First-principles data

tetragonal KNbC4N4 (space group #103); r2SCAN meta-GGA; states at Fermi level: 0.21 per eV per atom
rhombohedral Be2Ni7Ti3 (space group #166); r2SCAN meta-GGA; largest atomic moment: 0.65 μB; magnetisation: 0.12 T; size of the spin polarisation at Fermi level: 16 %; lead of parallel spins over the best other order: 1 meV per magnetic atom
triclinic Mn3Se4 (space group #2); r2SCAN meta-GGA (remark: the magnetic order is undecided); largest atomic moment: 4.22 μB; magnetisation: 0.00 T; size of the spin polarisation at Fermi level: 0.0 %; lead of parallel spins over the best other order: -29.6 meV per magnetic atom
tetragonal SnYb2GdN (space group #123); r2SCAN meta-GGA; energy of formation: -1.22 eV/atom
Li3BeO(PO4) (space group Pna21); HSE06 hybrid DFT; energy of formation: -2.52 eV/atom
Cu3AsS4 (space group I-42m), compare: mixture; DFT (PBEsol); volume in PBEsol: 17.79 Å³ per atom; formation energy in PBEsol: -0.240 eV per atom; vs experimental value: Cu3AsS4 (Pmn21): volume = 18.27 Å³/atom (diffraction), formation enthalpy = -172.2 kJ/mol (powder, 298 K, EMF)
orthorhombic Ir3Ta6Y2B8 (space group #71), no spin; DFT (PBE); theoretical band gap: 0.00 eV
triclinic RuSi4P4 (space group #1); HSE06 hybrid DFT; theoretical band gap: 2.23 eV; vs experimental value: band gap = 1.9 eV (powder, diffuse reflectance)
cubic AlAuLi2 (space group #216); r2SCAN meta-GGA; density: 6.73 g/cm³; energy above competing phases: -42 meV/atom; cohesive energy: 3.07 eV/atom; states at Fermi level: 0.29 per eV per atom
tetragonal CuFrCl3 (space group #140); r2SCAN+rVV10; density: 4.96 g/cm³; energy above competing phases: 13 meV/atom; states at Fermi level: 0.15 per eV per atom
tetragonal BeSrN3 (space group #127); DFT (PBE); density: 3.41 g/cm³; energy above competing phases: 32 meV/atom; cohesive energy: 4.87 eV/atom; states at Fermi level: 0.33 per eV per atom
tetragonal CrNdOS (space group #129); r2SCAN linear response, mean field; mean-field Néel temperature by linear response: 1838 K